Simulation summary

According to r2SCAN, the alpha-Rb2Te (010) surface (5.5 Å thin film) has a theoretical direct gap E_g,dir of 1.831 eV.

At the PBEsol level, Ba2VO4 (barium vanadium oxide) (space group #69) shows a net magnetization of 0.11 μ_B/atom.

At the PET-OMat-S (machine-learned potential) level, Te substituting for Sb (Te_Sb) (site 1 of 7) in ordered In0.875Ga0.125As0.125Sb0.875 (space group #8) (1 out of 21) shows a substitution energy of -0.35 eV.

At the r2SCAN+rVV10 level, a (11-20) slab of La2RhAs2 (lanthanum rhodium arsenide) (space group #194) (6.4 Å thin film) shows a WF of 3.56 eV.

At the r2SCAN+rVV10 level, HfAgGe2 (hafnium silver germanide) (space group #129) shows a N(E) within ~0.2 eV of E_F of 0.377 states/eV per atom.

At the PBEsol level, a neutral missing Sn atom (V_Sn) (site 1 of 3) in Ba2Au3Sn4Ge (barium gold tin germanide) (space group #115) (30-atom simulation cell, with respect to the elemental phases) shows a defect formation energy of 1.29 eV.

According to SCAN+rVV10, InB2As3 (space group #44) has a theoretical bandgap of 0.30 eV.

According to r2SCAN+SOC, the HfZrCSi (110) surface (space group #123) (10.0 Å thin film) has a WF of 4.58 eV.

At the r2SCAN level, BaCo2N2 (barium cobalt nitride) (space group #140) shows a ΔH_f of -0.38 eV/atom.

According to vdW-DF3-opt1, Zr6CO2 (space group #162) has an atomic volume of 15.9 Å^3/atom.

According to SevenNet-l3i5 (machine-learned potential), HfTi5In6 intermetallic (space group #71) has a bulk elastic modulus of 98 GPa.

At the SCAN level, Ta2NbW3Al2 intermetallic (space group #5) (remark: doubtful: it includes the strain energy of another functional's geometry) shows a ΔH_f of -0.12 eV/atom.

At the r2SCAN level, a neutral missing Mg atom (V_Mg) (site 3 of 3) in Mg6CoNiO8 (magnesium cobalt nickel oxide) (space group #123) (32 atoms/cell) (remark: doubtful: the moment doesn't fit the electron count, so bands are partly filled on this k-mesh) shows a theoretical largest E_g near the Fermi energy of 0.224 eV and a theoretical ε(lowest unoccupied) − ε(highest occupied) of 0.000 eV.

According to PBEsol, the (10-10) surface of MgY2Rh3 (space group P-3m1) (4.0 Å film) has a surface energy γ of 1.62 J/m².

According to N12, the ordered Mg0.5Hg0.25Zn0.25Se (100) surface (space group #121) (14.8 Å thin film) has a theoretical bandgap of 1.40 eV.

According to r2SCAN+D3(BJ), a neutral Zr-on-Sc antisite (site 1 of 2) in Sc4ZrCu5 (space group P4/mmm) (40-atom cell, from the pure elements) (remark: doubtful: it includes the strain energy of another functional's geometry) has a defect formation energy of 0.21 eV.

At the r2SCAN level, As substituting for Se (As_Se) (site 2 of 2) in a sheet of ordered MoS0.5SeTe0.5 (1 out of 12) shows a lattice parameter a of 3.335 Å, a lattice constant b of 5.771 Å, a distance between the outermost atomic planes of 3.660 Å, an average bond length at the dopant site (3 nearest neighbors) of 2.578 Å and a per-atom area change ΔA/A_0 of -0.187 %.

According to PBEsol+DMFT, the orthorhombic GdCrO3 (001) surface (10.5 Å thin film) (remark: not the ground state; 4f levels left out) has a theoretical bandgap of 1.93 eV. As measured, bulk GdCrO3 (Pnma) has a band gap of 3.21 eV (powder, UV-Vis diffuse reflectance).

At the HSE06 level, the (100) surface of Cs2RuO2Cl4 (space group I4/mmm) (7.2 Å film) shows a surface energy γ of 0.07 J/m².

At the r2SCAN+D3(BJ)-ATM level, Ca substituting for Mg (Ca_Mg) in SrMgTiPt2 intermetallic (space group #119) (1 out of 5) shows a N(E) within ~0.4 eV of E_F of 0.813 states/eV per atom.

At the PBEsol level, MgZnLa2Sn2 (space group Immm) (remark: doubtful: it relaxed to a cell whose proportions differ from the given one's by over 8%) shows a N(E) within ~0.4 eV of E_F of 0.545 states/eV per atom, a G_VRH of 34.67 GPa, a Young's modulus (Voigt–Reuss–Hill average) of 86.67 GPa, a MgLaSn–ZnLaSn mixing energy (I4/mmm endmembers as reference) of -0.167 meV atom⁻¹, a ν_H of 0.250 and a longitudinal wave velocity of the polycrystalline aggregate of 4.059 km s⁻¹.

At the HSE06 level, a neutral missing In atom (V_In) (site 2 of 2) in ScIn2GaO6 (scandium indium gallium oxide) (space group #8) (30 atoms/cell) (remark: doubtful) shows a theoretical largest E_g near the Fermi energy of 1.239 eV.

At the rVV10 level, a neutral missing Sn atom (V_Sn) (site 1 of 4) in ordered SnS0.75Se0.25Te (space group #156) (36 atoms/cell) shows a N(E) within ~0.4 eV of E_F of 0.398 states/eV per atom.

According to HSE06, a (010) slab of Nb2RhAu2 intermetallic (space group #71) (8.0 Å thin film) has a theoretical bandgap of 0.00 eV.